We ran DFT (PBE) on a 2D sheet of ordered Bi$_2$Te$_{1.5}$Se$_{1.5}$ (biaxially strained in plane by +0.75%) (remark: doubtful) and found that its hole mass (harmonic mean over directions) is 1.372 m_e. When lithium manganese arsenide (LiMnAs) (P4/nmm) ((001) plane strained biaxially by +0.5%) is calculated with DFT (PBE), the largest spin moment on one atom is 3.945 μB. As measured, unstrained LiMnAs (tetragonal, antiferromagnetic, P4/nmm) has an ordered moment of 3.72 μB (for Mn, 1.6 K, neutron powder diffraction).